formula & space group & system & functional & calculated energy gap [eV] & expt. \\
\hline
ordered Sn₀.₅Ge₀.₅ & P3m1 & external pressure of 3 GPa & r²SCAN & 0.00 & - \\
Ru₃Zr₅ & P4/mmm & [110] axis strained uniaxially by -0.75% & HSE & 0.00 & - \\
wurtzite-derived zinc antimony nitride & Cmc2₁ & - & GGA-PBEsol & 0.23 & Zn2SbN3 (alloy, P63mc): band gap 1.55 eV (film, 4.25 K, near-band-edge photoluminescence) \\
tin selenide & Fmm2 & external pressure of 2 GPa & vdW-DF3-opt2 & 0.00 & SnSe (orthorhombic, Pnma) at ambient pressure: band gap 0.9 eV \\
C₂N₂NbZr₃ & P6̄m2 & - & HSE & 0.00 & - \\
InOSr₃ & Pm3̄m & using the Ba₃InO cell parameters & PBEsol+SOC & 0.00 & - \\
Ca2PbWO6 & C2/m & - & HSE & 2.71 & - \\
cobalt monophosphide & Pnma & - & rMGGAC & 0.00 & - \\
Ca₂MgN₂ & C2/m & using the Ca₂MnN₂ cell parameters & r2SCAN+rVV10 & 0.28 & - \\
ordered In₀.₅Ga₀.₅As₀.₂₅P₀.₇₅ & P3m1 & - & HSE & 0.84 & - \\
C₄Ti₂WZr & R3m & - & GGA-PBEsol & 0.00 & - \\
α-beryllium chloride & - & - & HSE06+D3(BJ) & 7.88 & - \\